Calculated properties

r2SCAN predicts that nickel ditelluride (No. 62) has a mean atomic volume of 23 Å³ per atom. As measured, NiTe2 (P-3m1) has a volume of 22.94 Å³/atom (diffraction). r²SCAN+rVV10 gives MgTlAs (No. 129) a mean atomic volume of 25 Å³ per atom. r2SCAN gives BeAlAsTe (No. 160) a mean atomic volume of 23 Å³ per atom. LDA predicts that Er3MgHg4 (No. 229) has a mean atomic volume of 22 Å³ per atom. r2SCAN predicts that Be5H2Se4 (No. 82) has a mean atomic volume of 14 Å³ per atom. r²SCAN+rVV10 gives Cu2HfTe3 (No. 12) a mean atomic volume of 24 Å³ per atom. Experimentally, it has a volume of 24.42 Å³/atom (diffraction). r2SCAN predicts that Ag2ZnSiTe4 (No. 31) has a mean atomic volume of 30 Å³ per atom. r2SCAN predicts that NaScTi2O6 (No. 15) has a mean atomic volume of 13 Å³ per atom. r2SCAN gives RbPbNb3MoO12 (No. 8) a mean atomic volume of 14 Å³ per atom. r2SCAN predicts that TmHO (No. 166) has a mean atomic volume of 12 Å³ per atom. r²SCAN+D4 predicts that Bi2Ge4Te5Se2 (No. 8) has a mean atomic volume of 29 Å³ per atom. r2SCAN predicts that BaMgSn (No. 129) has a mean atomic volume of 33 Å³ per atom. r²SCAN+U gives HoCuO3 (P63cm) a mean atomic volume of 12 Å³ per atom. vdW-DF-cx predicts that lanthanum diselenide (No. 129) has a mean atomic volume of 25 Å³ per atom. r²SCANh predicts that Cs3Lu2Ge3TaTeO16 (No. 8) has a mean atomic volume of 21 Å³ per atom. r²SCAN+rVV10 gives MgMo3Te4I4 (No. 160) a mean atomic volume of 29 Å³ per atom. r2SCAN gives RbBaSnNbO6 (No. 129) a mean atomic volume of 14 Å³ per atom. r2SCAN predicts that In3S2 (No. 12) has a mean atomic volume of 28 Å³ per atom. PBEsol predicts that NiBe2Al4 (No. 63) has a mean atomic volume of 13 Å³ per atom. r²SCAN+rVV10 gives Li4ZnP2 (No. 186) a mean atomic volume of 15 Å³ per atom. r2SCAN gives Li6Mg2ZnSi3Te12 (I-4) a mean atomic volume of 30 Å³ per atom. r2SCAN gives erbium oxysulfide (No. 164) a mean atomic volume of 16 Å³ per atom. r²SCAN+rVV10 predicts that Si3As4O12 (No. 5) has a mean atomic volume of 14 Å³ per atom. r2SCAN gives Co8As (No. 139) a mean atomic volume of 11 Å³ per atom. r2SCAN gives K2BaO (No. 63) a mean atomic volume of 50 Å³ per atom. r²SCAN+U gives NaCr(SeO3)2 (P3) a mean atomic volume of 15 Å³ per atom. r2SCAN predicts that IrSbSe (No. 31) has a mean atomic volume of 21 Å³ per atom. r2SCAN predicts that RbSrTiNbO6 (No. 8) has a mean atomic volume of 13 Å³ per atom. r2SCAN predicts that BAsO3 (No. 198) has a mean atomic volume of 22 Å³ per atom. r2SCAN predicts that Zn2HfTiN4 (No. 31) has a mean atomic volume of 13 Å³ per atom. r2SCAN gives RhGe2 (No. 12) a mean atomic volume of 16 Å³ per atom. r²SCAN+rVV10 predicts that ErCl3 (C2/m) has a mean atomic volume of 32 Å³ per atom.